DFT results

Task: estimate the PBE result for the BeFeNi2(110) surface (space group P4/mmm) (film 7.2 angstroms in thickness).
Answer: work function 4.76 eV

Q: What does PBEsol give for C4Si (space group R-3m)?
A: The calculated smallest direct gap is 2.749 eV.

Task: estimate the PBE result for the (11-20) surface of CdZnSeTe (space group R3m) (10.5 Å film).
Answer: ionization potential 5.19 eV

Q: What does PBE give for Fe2Pt2NiPd (space group P1)?
A: The net magnetic moment is 1.27 μB per atom.

Q: What does PET-OMAD-S (machine-learned potential) give for Li2Mg (space group I4/mmm)?
A: The volume is 19.8 Å³ per atom.

Task: estimate the rev-vdW-DF2 result for the neutral niobium vacancy (V_Nb) in TiNbGe4 (space group Amm2) (vs. pure elements, 30 atoms/cell) (remark: doubtful: it includes the strain energy of another functional's geometry).
Answer: formation energy 0.45 eV

Q: What does LDA give for a freestanding sheet of WO2F2 (space group Cmcm) (3 ML)?
A: The ionization potential is 8.75 eV.

Task: estimate the PBE+D3(BJ) result for a freestanding sheet of 1T-PtSSe (1L).
Answer: cleavage energy 0.65 J/m²

Q: What does SevenNet-l3i5 (machine-learned potential) give for a gold-on-palladium substitution (Au_Pd) (site 1 of 3) in Pt2Pd4Si3 (space group Amm2) (1 of 16 replaced)?
A: The substitution energy is 1.33 eV.

Q: What does r²SCAN+D3(BJ) give for the neutral gallium vacancy (V_Ga) in ordered In0.5Ga0.5N (space group R3m) (supercell size: 28 atoms)?
A: The net spin moment of the cell is 3 μB and the largest spin moment on one atom is 0.260 μB.

Experimentally, undoped BaTiO3 (P4mm) has a band gap of 3.2 eV.
Q: What does PBE+U give for the neutral titanium vacancy (V_Ti) in tetragonal BaTiO3 (space group P4mm) (supercell size: 40 atoms)?
A: The calculated widest gap near the Fermi level is 2.455 eV and the calculated gap between filled and empty levels is 0.000 eV.

Task: estimate the PBE result for the (100) surface of PtNiGe2 (space group Pmn21) (5.4 Å film).
Answer: work function 4.63 eV

Task: estimate the PBE result for the TiNbO4(100) surface (space group I-4m2) (film 5.9 angstroms in thickness).
Answer: surface energy 0.65 J/m²

Q: What does PBEsol give for O substituting for F in Rb2KVF6 (space group Fm-3m) (8.33% O)?
A: The net spin moment of the cell is 3 μB and the largest spin moment on one atom is 1.795 μB.

Task: estimate the SCAN result for the (010) surface of SiSn (space group Imm2) (11.1 Å film, hydrogen-capped) (remark: doubtful: it includes the strain energy of another functional's geometry).
Answer: surface energy relative to the bulk and H2 molecules 0.237 J/m²

In experiments on CdSe (P63mc), the volume is 28.05 Å³/atom (diffraction).
Q: What does PBE give for zinc-blende CdSe?
A: The volume is 29.8 Å³ per atom.

Task: estimate the PBE result for a titanium-on-aluminum substitution (Ti_Al) in MgScAlO4 (space group R3m) (ε_biaxial = +0.5%, strain plane (0001) in the ordered-cell basis, doping level 1/4).
Answer: substitution energy 1.35 eV

Q: What does HSE06@PBE give for the neutral phosphorus vacancy (V_P) (site 1 of 2) in B3P2Sb (space group P3m1) (supercell size: 24 atoms)?
A: The calculated widest gap near the Fermi level is 0.931 eV, the calculated gap between filled and empty levels is 0.931 eV, the net spin moment of the cell is 1 μB and the largest spin moment on one atom is 0.127 μB.

Q: What does LDA give for a (100) surface slab of NaHS (slab thickness of about 11 Å, indexed in the ordered cell, Na atoms nearest the surface replaced with Li)?
A: The ionization potential is 5.91 eV.

Task: estimate the PBE result for a neutral nitrogen interstitial defect (N_i) in ZrTaC2 (space group R-3m) (supercell size: 28 atoms).
Answer: density of states within about 0.4 eV of the Fermi level 0.269 states/eV per atom

Q: What does SevenNet-l3i5 (machine-learned potential) give for a fluorine-on-oxygen substitution (F_O) (site 4 of 4) in ordered Mg0.75Zn0.25O (space group Pmm2) (1 of 16 replaced)?
A: The substitution energy is 0.12 eV.

Q: What does PET-OMat-S (machine-learned potential) give for Zr2NbN3 (space group Immm)?
A: The formation energy is -1.53 eV per atom.

Q: What does PBE give for the Ba3Al2Si2(010) surface (space group Immm) (film 5.1 angstroms in thickness)?
A: The mean distance to the nearest neighbour is 2.825 Å, the distance between the film's outermost nuclei is 4.773 Å and the shortest distance between two atoms is 2.518 Å.

Q: What does SevenNet-0+D3(BJ) (machine-learned potential) give for ordered K2Sn0.75Si0.25O3 (space group Pm)?
A: The volume is 16.8 Å³ per atom.